1. Sb2S3 in R-3m, +0.5% biaxial strain in the (0001) plane: PBE+D3(BJ) calculated VBM–CBM gap 0.19 eV; vs experiment: unstrained Sb2S3 (Pnma): band gap 1.68 eV
2. CuPt-ordered InGaP2 in R3m, -2% biaxial strain in the (0001) plane: PBEsol calculated VBM–CBM gap 0.54 eV; vs experiment: unstrained InGaP2 (R3m): band gap 1.8 eV (spontaneously ordered sample, approximate value)
3. wurtzite Si0.5Ge0.5, uniaxially strained by -1.5% along [1-100]: PBE calculated VBM–CBM gap 0.21 eV; vs experiment: Si0.5Ge0.5 (alloy, amorphous): optical gap 1.43 eV (film, hydrogenated a-Si,Ge:H, about 50 at.% Ge, magnetron sputtered, Tauc plot)
4. Mn5Co4Pt in P4/mmm: revTPSS calculated VBM–CBM gap 0.00 eV
5. InGaAlP3 in P3m1: HSE06 calculated VBM–CBM gap 1.86 eV
6. MnFeCo4Ni2 in P3m1, biaxially strained by +2% in the (0001) plane: WC calculated VBM–CBM gap 0.00 eV
7. TiSn2Se6 in R-3, biaxially strained by -1.5% in the (0001) plane: LDA calculated VBM–CBM gap 0.00 eV
8. lonsdaleite (C) in P63/mmc, -4.5% biaxial strain in the (10-10) plane: PBE calculated VBM–CBM gap 2.88 eV; vs experiment: unstrained C (diamond, Fd-3m): band gap 5.5 eV (298 K)
9. TiMo2PtS8 in P3m1, biaxially strained by -2% in the (0001) plane: PBE+D3(BJ) calculated VBM–CBM gap 0.00 eV
10. Pb2FeNbO6 in Pmm2, spin polarization neglected: LDA+U calculated VBM–CBM gap 0.00 eV; vs experiment: PbFe0.5Nb0.5O3 (perovskite, Cm): band gap 2.67 eV (ceramic)
11. PbAl2HfO6 in I-42m: HSE06@PBE calculated VBM–CBM gap 3.74 eV
12. zinc blende MgSe: GW (G0W0@PBE) calculated VBM–CBM gap 4.16 eV; vs experiment: band gap 4.0 eV (zincblende)